orthorhombic NaLi<sub>5</sub>TePo<sub>2</sub> [Imm2, #44]
functional: PET-MAD-S 1.6 (machine-learned potential)
volume: 25.9 Å³ per atom

MnCuZn6 [P4/mmm], -1% biaxial strain in the (001) plane
functional: HSE06 hybrid DFT
volume: 14.3 Å³ per atom

tetragonal Al<sub>3</sub>P<sub>2</sub>As [I-4m2, #119], biaxially strained by +1% in the (110) plane
functional: DFT (PBEsol)
volume: 21.5 Å³ per atom

SrCaSb4 [P-1], -1% biaxial strain in the (001) plane
functional: DFT (PBEsol)
volume: 28.5 Å³ per atom

orthorhombic Mg<sub>3</sub>La<sub>3</sub>Cu<sub>2</sub>AuZn<sub>3</sub> [Imm2, #44]
functional: HSE06 hybrid DFT
volume: 22.0 Å³ per atom

tetragonal La<sub>2</sub>Ru<sub>4</sub>ZnGe<sub>3</sub> [P-4m2, #115]
functional: HSE06 hybrid DFT
volume: 18.4 Å³ per atom

orthorhombic Ca<sub>2</sub>PdNiZn [Imm2, #44], under 10 GPa pressure
functional: vdW-DF-cx
volume: 17.5 Å³ per atom

Sr2Tl3GaP4 [Cm]
functional: HSE06 hybrid DFT
volume: 26.2 Å³ per atom

AuSn2 [Pnnm]
functional: DFT (PBEsol)
volume: 24.8 Å³ per atom
measured: AuSn2 (Pbca): volume = 23.72 Å³/atom (diffraction)

orthorhombic Nb<sub>5</sub>Ga [Cmmm, #65]
functional: OFR2
volume: 17.1 Å³ per atom

orthorhombic RuNiAl<sub>2</sub> [Cmmm, #65]
functional: DFT-LDA
volume: 12.2 Å³ per atom

Nb4InB2P [P-6m2]
functional: r2SCAN meta-GGA
volume: 15.4 Å³ per atom

NaBC [P-6m2]
functional: r2SCAN meta-GGA
volume: 9.5 Å³ per atom

rhombohedral GaSb<sub>3</sub>STe<sub>5</sub> [R3m, #160]
functional: rVV10
volume: 31.0 Å³ per atom

Sr2LaRu3O9 [P-3m1]
functional: r2SCAN meta-GGA
volume: 12.3 Å³ per atom

rhombohedral Al<sub>4</sub>BN<sub>5</sub> [R3m, #160]
functional: r2SCAN meta-GGA
volume: 9.6 Å³ per atom